Calculated properties

compound  symmetry  case  functional  remark  result  experiment
monoclinic Cd6S5Se  C2/m  -  BEEF-vdW  -  formation energy per atom -0.6 eV per atom  -
tetragonal PdRuTi4  P4/mmm  (001) biaxial strain, ε = -1%  DFT (r2SCAN)  -  strain perpendicular to the (001) plane 1.086 %  -
rhombohedral GaYCO  R-3m  lattice fixed to that of ScGaCO  DFT-PBEsol  -  minimum optical phonon frequency ω_min at the Γ point (imaginary modes negative) 77.24 cm⁻¹  -
cubic OsBaO3  Pm-3m  -  CHGNet 0.3.0 (machine-learned potential)  without LO-TO splitting  highest optical phonon frequency at Γ 436 cm⁻¹  -
trigonal Ta3HfCN3  P3m1  -  hybrid DFT (HSE06)  -  calculated VBM–CBM gap 0.0 eV  -
LiScSn2O6  R3  +2.4% uniaxial strain along [0001]  DFT-PBEsol  -  calculated VBM–CBM gap 2.5 eV  -
tetragonal Pt5Ag2  I4/mmm  -  PET-MAD-S 1.6 (machine-learned potential)  -  Hill-averaged shear modulus G_H 39.03 GPa; Hill-averaged Young's modulus 108.6 GPa; c11 245.0 GPa; c12 117.3 GPa; c13 140.9 GPa; c33 208.3 GPa  -
orthorhombic titanium(III) oxide  Immm  -  DFT-PBEsol  -  V/N 10 Å³/atom  Ti2O3 (R-3c): volume 10.53 Å³/atom (diffraction)
orthorhombic GaIrO4  Cmmm  -  r2SCAN+rVV10  -  density of states within about 0.4 eV of the Fermi energy 0.512 states/eV per atom  -
rhombohedral Al7P6As  R3m  -  PET-MAD-S 1.6 (machine-learned potential)  -  Hill-averaged shear modulus G_H 46.24 GPa; Hill-averaged Young's modulus 115.8 GPa; c11 148.8 GPa; c12 47.51 GPa; c13 37.60 GPa; c33 159.3 GPa  -
tetragonal CuSrBaO2Se  I4/mmm  -  hybrid DFT (HSE06)  -  calculated VBM–CBM gap 0.0 eV  -
orthorhombic molybdenum trisulfide  Imma  (001) biaxial strain, ε = -1%  DFT-PBEsol  -  density of states within about 0.2 eV of the Fermi energy 0.695 states/eV per atom; ΔE vs. the undeformed cell 1.904 meV atom⁻¹; average in-plane stress (tensile positive) -1.626 GPa  -